{"formula": "zinc-blende CdSe", "sg": "F-43m", "experiment": "a = 6.05 Å (sphalerite, 298 K), density 5.74 g/cm³ (zincblende, 300 K)", "xc": "r2SCAN", "lattice constant a [Å]": 6.126, "density [g/cm³]": 5.530, "mean distance to the nearest neighbour [Å]": 2.653, "shortest distance from Cd to its first shell of neighbours [Å]": 2.653, "longest distance from Cd to its first shell of neighbours [Å]": 2.653}
{"formula": "orthorhombic Ti-Ta-W compound TiTaW6", "sg": "Pmmm, orthorhombic", "case": "(001) biaxial strain, ε = +1.6%", "xc": "r2SCAN", "lattice constant a [Å]": 3.233, "lattice constant b [Å]": 6.452, "lattice constant c [Å]": 6.307, "density [g/cm³]": 16.81, "mean distance to the nearest neighbour [Å]": 2.766, "shortest distance from W to its first shell of neighbours [Å]": 2.756}
{"formula": "trigonal Ga1 In1 N1 Sb1", "sg": "P3m1, trigonal", "case": "(0001) biaxial strain, ε = +1%", "xc": "PBEsol", "lattice constant a [Å]": 3.914, "lattice constant c [Å]": 6.546, "density [g/cm³]": 6.125, "mean distance to the nearest neighbour [Å]": 2.190, "shortest distance from Ga to its first shell of neighbours [Å]": 1.934, "longest distance from Ga to its first shell of neighbours [Å]": 1.934}
{"formula": "monoclinic FeCoB2 (iron cobalt boride)", "sg": "P21/m, monoclinic", "case": "+1% axial strain in the [100] direction", "xc": "PBE", "lattice constant a [Å]": 3.999, "lattice constant b [Å]": 3.000, "lattice constant c [Å]": 5.254, "density [g/cm³]": 7.187, "mean distance to the nearest neighbour [Å]": 1.961, "shortest distance from B to its first shell of neighbours [Å]": 1.808}
{"formula": "Mo", "sg": "Im-3m", "experiment": "a = 3.147 Å (bcc, 298 K), density 10.2 g/cm³ (bcc, 298 K)", "xc": "PBE", "lattice constant a [Å]": 3.159, "density [g/cm³]": 10.11, "mean distance to the nearest neighbour [Å]": 2.736}
{"formula": "orthorhombic Cu-Ag-Ga-Sn compound Cu4Ag2GaSn", "sg": "Amm2, orthorhombic", "xc": "r2SCAN", "lattice constant a [Å]": 4.284, "lattice constant b [Å]": 6.219, "lattice constant c [Å]": 8.878, "density [g/cm³]": 9.245, "mean distance to the nearest neighbour [Å]": 2.599, "shortest distance from Ag to its first shell of neighbours [Å]": 2.593}
{"formula": "cubic PrO2", "case": "at 4 gigapascals", "experiment": "PrO2 (Fm-3m) at ambient pressure: a = 5.394 Å (powder, X-ray diffraction)", "xc": "PBEsol", "lattice constant a [Å]": 5.320, "density [g/cm³]": 7.627, "mean distance to the nearest neighbour [Å]": 2.304, "shortest distance from Pr to its first shell of neighbours [Å]": 2.304, "longest distance from Pr to its first shell of neighbours [Å]": 2.304, "change in volume [%]": -2.032}
{"formula": "PrCo2C2", "sg": "Fddd", "xc": "PBE", "lattice constant a [Å]": 5.889, "lattice constant b [Å]": 8.905, "lattice constant c [Å]": 9.070}
{"formula": "trigonal Hf2 Se4 Te2 Zr1", "sg": "P3m1, trigonal", "case": "(0001) biaxial strain, ε = +2%", "xc": "r2SCAN+D3(BJ)", "lattice constant a [Å]": 3.892, "lattice constant c [Å]": 19.01, "density [g/cm³]": 6.788, "mean distance to the nearest neighbour [Å]": 2.757, "shortest distance from Te to its first shell of neighbours [Å]": 2.863, "longest distance from Te to its first shell of neighbours [Å]": 2.864}
{"formula": "monoclinic Ge3 O8 Sn5", "sg": "Cm, monoclinic", "xc": "rVV10", "lattice constant a [Å]": 5.412, "lattice constant b [Å]": 5.402, "lattice constant c [Å]": 19.08, "density [g/cm³]": 5.594, "mean distance to the nearest neighbour [Å]": 2.118, "β of the conventional cell [°]": 90.05}
{"formula": "cubic Sc3TiN4 (scandium titanium nitride)", "sg": "Pm-3m, cubic", "case": "+3% axial strain in the [111] direction", "xc": "PBEsol", "lattice constant a [Å]": 4.421, "density [g/cm³]": 4.593, "mean distance to the nearest neighbour [Å]": 2.210, "shortest distance from Sc to its first shell of neighbours [Å]": 2.210, "longest distance from Sc to its first shell of neighbours [Å]": 2.210, "mean transverse strain [%]": -0.530}
{"formula": "SrHfTa2O8", "sg": "Cm", "case": "-1.5% biaxial strain in the (001) plane", "xc": "PBEsol", "lattice constant a [Å]": 14.85, "lattice constant b [Å]": 3.807, "lattice constant c [Å]": 5.587, "density [g/cm³]": 7.980, "mean distance to the nearest neighbour [Å]": 1.982, "shortest distance from O to its first shell of neighbours [Å]": 1.868}
{"formula": "orthorhombic Pb2HfTiO6 (lead hafnium titanium oxide)", "sg": "Pmm2, orthorhombic", "case": "(100) biaxial strain, ε = +0.5%", "xc": "PBEsol", "lattice constant a [Å]": 4.001, "lattice constant b [Å]": 7.975, "lattice constant c [Å]": 4.200, "density [g/cm³]": 9.130, "mean distance to the nearest neighbour [Å]": 2.042, "shortest distance from Pb to its first shell of neighbours [Å]": 2.491}
{"formula": "cubic CsBiO3 (cesium bismuth oxide)", "sg": "Pm-3m, cubic", "xc": "PBEsol", "lattice constant a [Å]": 4.341, "density [g/cm³]": 7.913, "mean distance to the nearest neighbour [Å]": 2.350, "shortest distance from Bi to its first shell of neighbours [Å]": 2.171, "longest distance from Bi to its first shell of neighbours [Å]": 2.171}
{"formula": "rhombohedral Ni-Ag-Cu-Al compound NiAgCu4Al2", "sg": "R3m, rhombohedral", "case": "-1.6% axial strain in the [11-20] direction", "xc": "PBEsol", "lattice constant a [Å]": 4.169, "lattice constant c [Å]": 20.36, "density [g/cm³]": 7.857, "mean distance to the nearest neighbour [Å]": 2.481, "shortest distance from Ni to its first shell of neighbours [Å]": 2.462, "longest distance from Ni to its first shell of neighbours [Å]": 3.041}
{"formula": "tetragonal WS3 (tungsten sulfide)", "sg": "P4/nmm, tetragonal", "case": "at 6 gigapascals", "xc": "PBE+D3(BJ)", "lattice constant a [Å]": 6.431, "lattice constant c [Å]": 4.593, "density [g/cm³]": 4.896, "mean distance to the nearest neighbour [Å]": 2.239, "shortest distance from W to its first shell of neighbours [Å]": 2.190, "longest distance from W to its first shell of neighbours [Å]": 2.288}
{"formula": "trigonal Nb4 S3 Se5", "sg": "P3m1, trigonal", "xc": "PBE+D3(BJ)", "lattice constant a [Å]": 3.377, "lattice constant c [Å]": 23.93, "density [g/cm³]": 6.060, "mean distance to the nearest neighbour [Å]": 2.528, "shortest distance from Nb to its first shell of neighbours [Å]": 2.463, "longest distance from Nb to its first shell of neighbours [Å]": 2.602}
{"formula": "orthorhombic Ga1 In1 Se1 Te1", "sg": "Fmmm, orthorhombic", "case": "+3.6% axial strain in the [100] direction", "xc": "PBE", "lattice constant a [Å]": 6.880, "lattice constant b [Å]": 11.68, "lattice constant c [Å]": 11.87, "density [g/cm³]": 5.445, "mean distance to the nearest neighbour [Å]": 2.774, "shortest distance from Ga to its first shell of neighbours [Å]": 2.480}
{"formula": "tetragonal Ru-Pt-Ni-Al compound Ru4Pt2NiAl7", "sg": "P4mm, tetragonal", "case": "-2.4% axial strain in the [110] direction", "xc": "r2SCAN", "lattice constant a [Å]": 2.991, "lattice constant c [Å]": 20.62, "density [g/cm³]": 9.381, "mean distance to the nearest neighbour [Å]": 2.517, "shortest distance from Pt to its first shell of neighbours [Å]": 2.584, "longest distance from Pt to its first shell of neighbours [Å]": 2.999}
{"formula": "rhombohedral Cd1 Pb1 Se1 Te1", "sg": "R3m, rhombohedral", "case": "(0001) biaxial strain, ε = -0.5%", "xc": "PBE", "lattice constant a [Å]": 4.331, "lattice constant c [Å]": 21.36, "density [g/cm³]": 7.553, "mean distance to the nearest neighbour [Å]": 2.994, "shortest distance from Se to its first shell of neighbours [Å]": 2.906, "longest distance from Se to its first shell of neighbours [Å]": 3.115}
{"formula": "InGaAlN3", "sg": "P3m1", "xc": "PBE", "lattice constant a [Å]": 3.301, "lattice constant c [Å]": 16.22, "density [g/cm³]": 5.499, "mean distance to the nearest neighbour [Å]": 1.964}
{"formula": "TiNb2MoN4", "sg": "P3m1", "case": "+1% biaxial strain in the (11-20) plane", "xc": "r2SCAN", "lattice constant a [Å]": 2.925, "lattice constant c [Å]": 11.44, "density [g/cm³]": 7.621, "mean distance to the nearest neighbour [Å]": 2.184, "shortest distance from Ti to its first shell of neighbours [Å]": 2.161, "longest distance from Ti to its first shell of neighbours [Å]": 2.194}
{"formula": "orthorhombic C2 N2 Nb1 Ta1 W2", "sg": "Pmm2, orthorhombic", "case": "(001) biaxial strain, ε = +3%", "xc": "r2SCAN", "lattice constant a [Å]": 2.945, "lattice constant b [Å]": 3.024, "lattice constant c [Å]": 10.02, "density [g/cm³]": 12.91, "mean distance to the nearest neighbour [Å]": 2.228, "shortest distance from Ta to its first shell of neighbours [Å]": 2.203}
{"formula": "tetragonal Ge5 Si1", "sg": "I-4m2, tetragonal", "xc": "PBEsol", "lattice constant a [Å]": 3.979, "lattice constant c [Å]": 16.87, "density [g/cm³]": 4.863, "mean distance to the nearest neighbour [Å]": 2.429}